According to HSE, ZnSiN2 (space group R-3m) has a density of states within about 0.2 eV of the Fermi level of 0.106 states/eV per atom.
At the PET-MAD-S 1.6 (machine-learned potential) level, RaZn₂P₂ (space group P-3m1) shows a volume of 23.1 Å³ per atom.
At the PBE0 level, Si₂HCl₅ (space group P2₁/c) (uniaxially strained by +1.2% along [001]) shows a calculated band gap of 6.87 eV.
At the r²SCAN level, Cs₂MgSi (space group Cmcm) shows a bulk modulus of 13 GPa.
At the LDA level, Cu3IrCd8 (space group Pm-3m) shows a density of states within about 0.4 eV of the Fermi level of 0.402 states/eV per atom.
At the PET-MAD-S 1.6 (machine-learned potential) level, In4AgAl3 (space group P4/mmm) shows a bulk modulus of 56 GPa.
At the r2SCAN+rVV10 level, Fe₂BiNbO₆ (space group R3) (remark: doubtful) shows a hole mass (harmonic mean over directions) of 3.442 m_e.
According to SevenNet-l3i5 (machine-learned potential), SnTaVS₆ (space group P-31m) (remark: not the ground state; doubtful: it includes the strain energy of another functional's geometry) has an energy relative to the P312 order of 23.80 meV/atom.
At the GGA-PBE level, Tb₆Ni₆As₁₇ (space group I-43m) shows a volume of 19.6 Å³ per atom.
According to PBEsol+DMFT, FeMnPtAu5 (space group Pmm2) has a largest lasting moment of a d shell in the paramagnet of 3.973 μB and a largest instantaneous moment of a d shell of 4.059 μB.
At the GGA-PBEsol level, La₂PdGa₃ (space group Fmmm) (lattice parameters set to Sr₂PdGa₃ values) shows a density of states within about 0.4 eV of the Fermi level of 0.863 states/eV per atom.
According to r²SCAN, Pb4Ge7C5 (space group Pm) has a density of 7.284 g/cm³, a mean distance to the nearest neighbour of 2.084 Å, a lattice constant a of 5.434 Å, a lattice constant b of 3.233 Å, a lattice constant c of 18.14 Å and a β of the conventional cell of 90.16 °.
At the PET-OMAD-S+D3(BJ) (machine-learned potential) level, C₂₀H₈N₂S₄ (space group P2₁) (3 GPa) (remark: without LO-TO splitting) shows a highest zone-center phonon of 3173 cm⁻¹.
According to PBEsol+DMFT, V₂Si (space group I4/mcm) (lattice parameters set to Ta₂Si values) has a calculated band gap of 0.00 eV.
According to MS0, C₄H₉P₇ (space group P2₁/m) (remark: doubtful: it includes the strain energy of another functional's geometry) has a formation energy of 0.15 eV per atom.
According to MS1, MnAl₂Ge (space group Cmcm) (AFM, alternating (001) planes) has a density of states within about 0.4 eV of the Fermi level of 0.257 states/eV per atom, a largest spin moment on one atom of 1.482 μB and an energy relative to the ferromagnetic start of -60.52 meV per Mn atom.
At the GGA-PBEsol level, Nb2Cr3Ru (space group R-3m) shows a density of states within about 0.2 eV of the Fermi level of 1.514 states/eV per atom.
At the GGA-PBEsol level, Zr₄CrMn₃ (space group P4/mmm) (remark: doubtful) shows a volume of 15.9 Å³ per atom.
According to r²SCAN, Ge₇C (space group P-43m) has a Poisson's ratio (Hill average) of 0.216, a Vickers hardness (empirical estimate) of 8.949 GPa, a longitudinal speed of sound in a polycrystal of 5.473 km/s, a transverse speed of sound in a polycrystal of 3.294 km/s and an elastic Debye temperature of 401.1 K.
According to HSE, Mg₂YSbO₆ (space group R3) has an electron effective mass of 0.43 electron masses.
At the mBEEF level, AcAuTeO₆ (space group P312) (lattice parameters set to AcCuTeO₆ values) (remark: doubtful: a missing or small moment may come from starting with too little spin, or none) shows a density of states within about 0.2 eV of the Fermi level of 0.898 states/eV per atom.
According to MACE-MPA-0 (machine-learned potential), Au₂In₂SnSb (space group R3m) has a formation energy of -0.16 eV per atom.
At the HSE level, Ag3NbSe3Te (space group R3m) shows a calculated smallest direct gap of 2.484 eV and a median energy of the optical transitions of 5.252 eV.
According to HSE, Re₂MoSe₄Te₂ (space group P3m1) has a calculated band gap of 0.00 eV.
At the r²SCAN level, La₂PdAs₂ (space group P6₃/mmc) (1.5 GPa) shows a reflectance at 589 nm of 36.07 %, a refractive index at 589 nm of 3.091, an extinction coefficient at 589 nm of 1.613, a refractive index at 193 nm of 1.875 and an extinction coefficient at 193 nm of 2.159.
At the r²SCAN level, CoIn₂GeO₆ (space group R3) shows a magnetic moment of 0.30 μB per atom.
According to r²SCAN, NaBiTi₂O₆ (space group R3) ((0001) in-plane biaxial strain of -2.4%) has a strain normal to the (0001) plane of 1.726 %.
According to GGA-PBEsol, Sc₅Pt₄Mg (space group P4/mmm) (lattice parameters set to Sc₅Pt₄Zn values) has a density of states within about 0.2 eV of the Fermi level of 0.641 states/eV per atom.
At the optPBE-vdW level, Mn2AlB2 MAB phase (space group Cmmm) (+2.4% biaxial strain in the (100) plane) shows a density of states within about 0.2 eV of the Fermi level of 0.516 states/eV per atom, a spin polarisation near the Fermi level of 52.28 %, a largest spin moment on one atom of 0.491 μB, an energy relative to the unstrained cell of 11.02 meV/atom and a mean in-plane stress, positive in tension of 7.643 GPa. As measured, unstrained Mn2AlB2 (Cmmm) has an ordered moment of 0.71 μB (for Mn, 1.6 K, neutron powder diffraction).
At the r²SCAN level, Au3Cu7 (space group C2/m) (-1.2% uniaxial strain along [100]) shows a volume of 13.3 Å³ per atom.
According to revPBE0, Rb₃Cs₃Cd₆AsP₅ (space group P31m) (uniaxially strained by -1.5% along [1-100]) has a calculated band gap of 1.50 eV.
According to HSE, In7Zn5 (space group Pmm2) (remark: doubtful: it includes the strain energy of another functional's geometry) has a formation energy of 0.09 eV per atom.